When orthorhombic AgS2 [Fmmm] is calculated with r²SCAN+D3(BJ), the a is 3.709 Å, the unit-cell edge length b is 10.52 Å, the cell length c is 12.69 Å, the mass per unit volume is 4.617 g cm⁻³, the average nearest-neighbor distance ⟨dNN⟩ is 2.201 Å and the average layer-to-layer distance is 6.343 Å.
We ran r2SCAN meta-GGA on substitutional cadmium on the copper site (Cd(Cu)) in rhombohedral AtCuO2Sr2 [R-3m] (on 1 of 4 sublattice sites) and found that its a is 4.117 Å, its cell length c is 30.80 Å, its mean distance between the dopant and its 2 nearest neighbours is 2.116 Å and its relative change in volume per atom is 1.840 %.
When substitutional nickel on the iron site (Ni(Fe)) (site 2 of 2) in tetragonal Al4Fe3Mn [P4/mmm] (on 1 of 12 sublattice sites) is calculated with r2SCAN meta-GGA (remark: doubtful: the cells may be in different spin or electronic states, so their differences needn't come from the stated change), the a is 2.904 Å, the cell length c is 11.98 Å, the mean distance between the dopant and its 8 nearest neighbours is 2.507 Å and the relative change in volume per atom is 2.902 %.
We ran r2SCAN meta-GGA on Si substituting for Ga in a sheet of InGaSSe (1 in 9) and found that its a is 3.838 Å, its vertical distance between the top and bottom atoms is 5.007 Å, its mean distance between the dopant and its 4 nearest neighbours is 2.323 Å and its relative change in area per atom is 1.311 %.
When substitutional tellurium on the sulfur site (Te(S)) in cubic CoSSe [P213] (on 1 of 8 sublattice sites) is calculated with r2SCAN meta-GGA, the a is 5.689 Å, the mean distance between the dopant and its 4 nearest neighbours is 2.483 Å and the relative change in volume per atom is 3.132 %.
When monoclinic CoO6RuSr2 [C2/m] is calculated with r2SCAN meta-GGA, the a is 9.596 Å, the unit-cell edge length b is 5.485 Å and the cell length c is 5.546 Å.
We ran r2SCAN meta-GGA on cubic Ni4PdTi [F-43m] and found that its a is 6.592 Å.
When substitutional cobalt on the copper site (Co(Cu)) in wurtzite-stannite Cu2MgSe4Si (on 1 of 8 sublattice sites) is calculated with HSE06 hybrid DFT, the a is 7.975 Å, the unit-cell edge length b is 6.842 Å, the cell length c is 6.551 Å, the mean distance between the dopant and its 4 nearest neighbours is 2.455 Å and the relative change in volume per atom is 0.178 %.
When substitutional bismuth on the tellurium site (Bi(Te)) (site 5 of 5) in trigonal Be3SeTe5Zn3 [P3m1] (on 1 of 15 sublattice sites) is calculated with r2SCAN meta-GGA, the a is 4.086 Å, the cell length c is 20.47 Å, the mean distance between the dopant and its 4 nearest neighbours is 2.621 Å and the relative change in volume per atom is 0.075 %.
When substitutional phosphorus on the carbon site (P(C)) (next to 4 Sn) in orthorhombic CGe3Si2Sn2 [Cmm2] (16.7% P doping) is calculated with DFT (PBEsol), the a is 7.988 Å, the unit-cell edge length b is 15.63 Å, the cell length c is 5.547 Å, the mean distance between the dopant and its 4 nearest neighbours is 2.567 Å and the relative change in volume per atom is 1.818 %.
We ran DFT (PBEsol) on Y3MnAu5 [R-3] and found that its a is 8.405 Å and its cell length c is 17.97 Å. In experiments on it, a = 8.49, c = 18.144 Å (293 K, diffraction).
When substitutional rhodium on the silicon site (Rh(Si)) in wurtzite-derived BeN2Si (on 1 of 8 sublattice sites) is calculated with HSE06 hybrid DFT, the a is 5.049 Å, the unit-cell edge length b is 5.762 Å, the cell length c is 4.657 Å, the mean distance between the dopant and its 4 nearest neighbours is 1.945 Å and the relative change in volume per atom is 2.256 %.
When substitutional germanium on the bismuth site (Ge(Bi)) (site 1 of 2) in triclinic As2BiS4 [P1] (on 1 of 4 sublattice sites) is calculated with r2SCAN meta-GGA, the a is 6.854 Å, the unit-cell edge length b is 7.597 Å, the cell length c is 8.341 Å, the mean distance between the dopant and its 6 nearest neighbours is 2.666 Å and the relative change in volume per atom is 0.129 %.
We ran HSE06 hybrid DFT on substitutional tungsten on the gallium site (W(Ga)) (site 2 of 2) in monoclinic CaGa4O7 [C2/c] (on 1 of 8 sublattice sites) and found that its a is 13.16 Å, its unit-cell edge length b is 9.074 Å, its cell length c is 5.744 Å, its mean distance between the dopant and its 4 nearest neighbours is 1.946 Å and its relative change in volume per atom is 1.495 %.
When a slab model of the (100) surface of As2BaIrRu (slab thickness of about 8 Å) is calculated with DFT (PBEsol), the a is 4.091 Å, the unit-cell edge length b is 12.47 Å, the average nearest-neighbor distance ⟨dNN⟩ is 2.575 Å and the vertical distance between the top and bottom atoms is 6.931 Å.
We ran DFT (PBEsol) on substitutional lead on the sodium site (Pb(Na)) in monoclinic CsKNa2Te2 [C2/m] (on 1 of 8 sublattice sites) and found that its a is 9.240 Å, its unit-cell edge length b is 5.324 Å, its cell length c is 9.055 Å, its mean distance between the dopant and its 7 nearest neighbours is 3.476 Å and its relative change in volume per atom is 2.054 %.
When substitutional silicon on the beryllium site (Si(Be)) in zincblende BeS [F-43m] (on 1 of 27 sublattice sites) is calculated with r2SCAN meta-GGA, the a is 4.913 Å, the mean distance between the dopant and its 4 nearest neighbours is 2.421 Å and the relative change in volume per atom is 2.500 %.
We ran DFT (PBEsol) on substitutional rhodium on the cobalt site (Rh(Co)) (site 2 of 3) in rhombohedral Co5Ir2 [R-3m] (5% Rh doping) and found that its a is 2.590 Å, its cell length c is 42.94 Å, its mean distance between the dopant and its 12 nearest neighbours is 2.548 Å and its relative change in volume per atom is 0.873 %.
We ran HSE06 hybrid DFT on monoclinic Cd5MgS9Se3Zn6 [Cm] (far configuration) and found that its a is 6.952 Å, its unit-cell edge length b is 12.04 Å, its cell length c is 26.71 Å and its minimum distance between the two magnesium atoms is 7.569 Å.
We ran r2SCAN meta-GGA on tetragonal AuCu3Sn4Sr2 [P-4m2] and found that its a is 4.594 Å and its cell length c is 10.81 Å.
When substitutional aluminum on the silicon site (Al(Si)) (6-fold site) in monoclinic GeN8Si3Sn2 [C2/m] (on 1 of 6 sublattice sites) is calculated with r2SCAN meta-GGA, the a is 10.16 Å, the unit-cell edge length b is 5.894 Å, the cell length c is 5.870 Å, the mean distance between the dopant and its 6 nearest neighbours is 2.049 Å and the relative change in volume per atom is 0.896 %.
We ran r2SCAN meta-GGA on Sb substituting for Sn in La5AuSn2 [Pbam] (25% Sb) and found that its a is 8.411 Å, its unit-cell edge length b is 12.96 Å, its cell length c is 4.858 Å, its mean distance between the dopant and its 9 nearest neighbours is 3.456 Å and its relative change in volume per atom is -0.348 %.
When substitutional silver on the copper site (Ag(Cu)) (site 2 of 2) in triclinic Cu4NiS7Si2 [P1] (on 1 of 8 sublattice sites) is calculated with DFT (PBEsol), the a is 5.234 Å, the unit-cell edge length b is 6.310 Å, the cell length c is 8.095 Å, the mean distance between the dopant and its 4 nearest neighbours is 2.446 Å and the relative change in volume per atom is 1.980 %.
We ran r2SCAN meta-GGA on substitutional zinc on the silver site (Zn(Ag)) in orthorhombic Ag2CdS4Sn [Pmn21] (on 1 of 8 sublattice sites) and found that its a is 8.146 Å, its unit-cell edge length b is 7.149 Å, its cell length c is 6.743 Å, its mean distance between the dopant and its 4 nearest neighbours is 2.372 Å and its relative change in volume per atom is -0.211 %.
When substitutional arsenic on the sulfur site (As(S)) in tetragonal NiRh2S4 [I41/amd] (on 1 of 16 sublattice sites) is calculated with r2SCAN meta-GGA, the a is 6.845 Å, the cell length c is 9.690 Å, the mean distance between the dopant and its 4 nearest neighbours is 2.375 Å and the relative change in volume per atom is 0.530 %.
When substitutional copper on the nickel site (Cu(Ni)) in tetragonal NiPtRh2 [P4/mmm] (on 1 of 8 sublattice sites) is calculated with r2SCAN meta-GGA, the a is 3.768 Å, the cell length c is 3.812 Å, the mean distance between the dopant and its 12 nearest neighbours is 2.687 Å and the relative change in volume per atom is 0.186 %.
When rhombohedral AgInSeTe [R3m] is calculated with DFT (PBEsol), the a is 4.446 Å and the cell length c is 21.33 Å.
When substitutional bismuth on the selenium site (Bi(Se)) in chalcopyrite BCuSe2 [I-42d] (5% Bi doping) is calculated with r2SCAN meta-GGA, the a is 5.320 Å, the cell length c is 9.736 Å, the mean distance between the dopant and its 2 nearest neighbours is 2.333 Å and the relative change in volume per atom is 1.931 %.
We ran r2SCAN meta-GGA on MgTi2Pt2CuZn2 [P-4m2] and found that its a is 4.353 Å and its cell length c is 6.200 Å.
When a slab model of the (010) surface of AgRhSr4 (thickness ≈ 14 Å, indices referred to the ordered cell) is calculated with DFT (PBEsol), the a is 6.815 Å, the unit-cell edge length b is 8.383 Å, the average nearest-neighbor distance ⟨dNN⟩ is 3.098 Å and the vertical distance between the top and bottom atoms is 12.03 Å.
We ran r2SCAN meta-GGA on rhombohedral Hg2Se3TeZn2 [R3m] and found that its a is 4.239 Å and its cell length c is 42.21 Å.
When orthorhombic Ru5Si3 [Pbam] is calculated with r2SCAN meta-GGA, the a is 5.232 Å, the unit-cell edge length b is 9.783 Å and the cell length c is 4.020 Å.